Computed values

When TaTiLaO₆ [#149] is calculated with r2SCAN, the average volume per atom is 13.5 Å^3/atom.

We ran r2SCAN on tetragonal RuTa and found that its average volume per atom is 15.7 Å^3/atom. As measured, it has a volume of 15.79 Å³/atom (diffraction).

We ran r2SCAN on cubic TiS2 [Fd-3m] and found that its average volume per atom is 19.7 Å^3/atom. When TiS2 (C2/m) is measured, the volume is 39.12 Å³/atom (diffraction).

We ran r2SCAN+rVV10 on TiSb₂O₅ [#44] and found that its average volume per atom is 12.9 Å^3/atom.